Computed values

- cubic CaTiF6 (calcium fluorotitanate) (space group No. 225), under uniaxial strain of +2% in the [110] direction, other dimensions fixed: DFT-LDA calculated lowest direct band-gap energy E_dir 4.820 eV
- triclinic GeO2 (germanium oxide) (space group No. 1): DFT (PBEsol) Voigt–Reuss–Hill shear modulus 8.70 GPa, Young's modulus (Voigt–Reuss–Hill average) 23.90 GPa, VRH Poisson's ratio 0.373, longitudinal wave velocity of the polycrystalline aggregate 3.806 km/s, transverse sound velocity vt of the polycrystalline aggregate 1.714 km/s; vs experiment: GeO2 (amorphous): Young's modulus 43 GPa, Poisson's ratio 0.21, longitudinal speed of sound 3.61 km/s (290 K); GeO2 (rutile structure, P42/mnm): shear modulus 150.8 GPa (298 K, isotropic average); GeO2 (rutile, P42/mnm): transverse speed of sound 4.85 km/s (polycrystal)
- hexagonal ScPo (scandium polonide) (space group No. 194): DFT (r2SCAN) atomic volume 28.3 Å³/atom; vs experiment: volume 26.50 Å³/atom (diffraction)
- CsNaPdH2 (space group I4mm), -1.5% biaxial strain in the (001) plane: DFT (PBEsol) (remark: without LO-TO splitting) highest phonon wavenumber at q = 0 (without LO–TO splitting) 1767 1/cm
- 2H-tantalum(IV) selenide (space group No. 194), under uniaxial strain of +1.6% in the [1-100] direction, other dimensions fixed: SCAN density of states within about 0.2 eV of the Fermi energy 0.795 states/eV per atom
- fluorite-type barium dibromide: DFT (r2SCAN) (remark: without LO-TO splitting) highest phonon wavenumber at q = 0 (without LO–TO splitting) 105 1/cm
- monoclinic ordered Mo0.25W0.75O3 (space group No. 6), (001)-plane biaxial strain: +1.6%: SCAN0 calculated electronic band gap 3.11 eV
- trigonal CuZnLaCa (space group No. 156): hybrid DFT (HSE06) calculated electronic band gap 0.00 eV
- gahnite (zinc aluminate), -3% biaxial (110) strain at constant perpendicular cell length: PET-MAD-S 1.6 (machine-learned potential) energy difference ΔE with respect to the unstrained lattice 26.67 meV atom⁻¹, average in-plane stress (tensile positive) -16.14 GPa
- hexagonal BaNiO3 (barium nickel trioxide) (space group No. 186), +1.6% uniaxial strain parallel to [1-100]: DFT (PBEsol) (remark: doubtful) average high-frequency dielectric constant 6.287, n_avg (long-wavelength limit, mean over directions) 2.507
- orthorhombic GaIn3PAs3 (space group No. 38): DFT (PBEsol) (remark: without LO-TO splitting) highest phonon wavenumber at q = 0 (without LO–TO splitting) 295 1/cm
- orthorhombic Sb3AlP3As (space group No. 38): DFT (PBEsol) density of states within about 0.4 eV of the Fermi energy 0.316 states/eV per atom, highest zone-center phonon frequency of the computed cell 281.3 1/cm